[r2SCAN+D4] Heusler AlVMn2: E_f = -0.36 eV per atom
[r2SCAN+rVV10] hashemite (barium chromate): mean atomic volume = 15.1 Å³ per atom [experiment: volume 15.38 Å³/atom (diffraction)]
[r2SCAN0] KIO4 (potassium periodate) (#88): E_f = -0.67 eV per atom [experiment: formation enthalpy -467.2 kJ/mol (298 K)]
[r2SCAN+D4] CuB2O4 (I-42d): mean atomic volume = 8.8 Å³ per atom [experiment: volume 8.82 Å³/atom (diffraction)]